DFT results

| Formula | Symmetry | Case | Functional | Remark | Result | expt. |
|---|---|---|---|---|---|---|
| ZrTiSe2H2Br2 | R3m | -1.5% biaxial strain in the (0001) plane | DFT-LDA | - | calculated energy gap 1.17 eV | - |
| MgCoC4N4Se4 | No. 82 | - | DFT (PBEsol) | doubtful | hole eff. mass (directional harmonic avg.) 2.455 mₑ | - |
| CoNi3Si4 | No. 26 | -1.5% (001) biaxial strain | GFN1-xTB (tight binding) | doubtful: it relaxed to a cell whose proportions differ from the given one's by over 8% | strain energy per atom 2.427 meV atom⁻¹; mean biaxial stress (tension positive) -2.218 GPa | - |
| ScInAl2O6 | Cm | - | DFT (PBEsol) | doubtful | hole eff. mass (directional harmonic avg.) 2.265 mₑ | - |
| C4H8N2O2Se | No. 2 | -0.5% (010) biaxial strain | rVV10 | - | strain energy per atom 0.065 meV atom⁻¹; mean biaxial stress (tension positive) -0.143 GPa | - |
| InAg2Sn4 | C2/m | - | rev-vdW-DF2 | - | formation energy from the elements 0.09 eV per atom | - |
| VF4 (vanadium tetrafluoride) | No. 14 | moments aligned ferromagnetically | HSE06+D3(BJ) | - | calculated energy gap 3.57 eV | - |
| CaMnIrGe2 | No. 119 | - | SevenNet-l3i5 (machine-learned potential) | - | formation energy from the elements -0.51 eV per atom | - |
| PbSrTi2O6 | No. 123 | constrained to the BaSrTi2O6 lattice | PBE0 | - | calculated direct gap Eg,dir 4.102 eV | - |
| K2CdSnBr6 | No. 146 | - | DFT (PBEsol) | - | calculated energy gap 1.60 eV | - |
| Mg3Cd5S8 | R3m | - | r2SCAN-L | - | calculated direct gap Eg,dir 1.897 eV | - |
| Ta4Mo2C3 | No. 156 | - | PET-OMat-S (machine-learned potential) | - | c44 92.17 GPa; ν_VRH 0.297; polycrystalline P-wave velocity 5.541 km s⁻¹; transverse sound velocity vt of the polycrystalline aggregate 2.979 km s⁻¹; ΘD (elastic) 415.9 K | - |
| Hf3ZrPd4Ge4 | No. 6 | (001) in-plane biaxial strain of +1%, no out-of-plane cell relaxation | PBE0 | - | strain energy per atom 3.876 meV atom⁻¹; mean biaxial stress (tension positive) 3.594 GPa | - |
| Mn2CoSi | No. 216 | - | PBEsol+DMFT | - | maximum dynamically screened moment of a d shell in the paramagnetic state 3.071 μ_B; largest instantaneous d-electron local moment 3.334 μ_B | - |
| TaSnS3Se | Pm | - | hybrid DFT (HSE06) | doubtful: it includes the strain energy of another functional's geometry | formation energy from the elements -0.67 eV per atom | - |
| CrPt6Bi | P4/mmm | - | HLE17 | - | DOS within ~0.2 eV of EF 0.990 states/eV per atom; spin polarization around the Fermi energy 39.42 %; maximum site-projected spin moment 3.886 μ_B | - |
| C6H5I2N | P212121 | +2% biaxial strain in the (010) plane | r2SCAN+D3(BJ) | - | lattice parameter a 4.477 angstrom; lattice parameter b 10.59 angstrom; c lattice constant 17.27 angstrom; crystallographic density Dx 2.800 g/cm3; average distance from each atom to its closest neighbor 1.279 angstrom; d_min(H–first shell) 1.012 angstrom | C6H5I2N (P212121): a = 4.387, b = 10.963, c = 16.978 Å (200 K, diffraction, on the paper's own axes) |
| Pd2CrTe4 | No. 12 | +−+− spin arrangement | DFT-LDA | - | net magnetization 0.00 μB/atom | - |
| CO2-III | Cmce | - | SCAN+rVV10 | - | energy difference ΔE with respect to the P42/mnm phase 0.24 meV atom⁻¹ | - |
| Zr2Pt2Se5Te3 | Pm | -1.6% uniaxial strain along [100] | OFR2 | - | DOS within ~0.4 eV of EF 0.243 states/eV per atom | - |
| AuPd3 | Cmmm | at 4.5 GPa | MACE-MPA-0 (machine-learned potential) | - | volume per atom 15.6 Å^3/atom | - |
| PbSrPBr | No. 160 | - | N12 | - | calculated energy gap 1.51 eV | - |
| Li2SnBr6 | No. 162 | - | r2SCAN+D3(BJ) | doubtful | me* 0.53 mₑ | - |
| Mn2AgSnS4 | No. 121 | - | DFT (PBEsol) | - | formation energy from the elements -0.35 eV per atom | - |
| Pb2SnSiAs4 | No. 82 | - | DFT (PBEsol) | - | volume per atom 26.3 Å^3/atom | - |
| Ta2Mo9 | No. 12 | applied [001]–[010] shear of +1.5% | EAM (force field) | - | strain energy per atom 1.218 meV atom⁻¹; shear stress τ 1.630 GPa | - |
| NaCN | R3m | - | DFT (PBEsol) | - | calculated energy gap 4.95 eV | - |
| MoWFe2As4 | No. 6 | - | DFT (r2SCAN) | - | average distance from the W site to its 6 nearest neighbors 2.556 angstrom | - |
| Na3Ba3As2Bi | No. 189 | pressurized to 1.5 GPa | DFT (PBEsol) | - | calculated energy gap 0.68 eV | - |
| GaCoF6 | R-3 | - | PET-OMat-S (machine-learned potential) | - | volume per atom 12.5 Å^3/atom | - |
| C8H8OS2 | No. 2 | +1% (001) biaxial strain | GW (G0W0 from r2SCAN) | - | calculated energy gap 4.00 eV | - |
| Mg3Zn3S2Se4 | No. 156 | pressurized to 2 GPa | PET-OMat-S+D3(BJ) (machine-learned potential) | - | volume per atom 22.3 Å^3/atom | - |